KUO3 in Pm-3m was studied in HSE06, where its highest magnetic moment on any atom equals 0.90 μB, its magnetic polarization J equals 0.00 T and its energy gain of the FM state over the most stable alternative spin configuration equals -7 meV per magnetic atom. As measured, KUO3 (Pm-3m) has an ordered moment of 0.2 μB (for U, low-temperature neutron powder diffraction).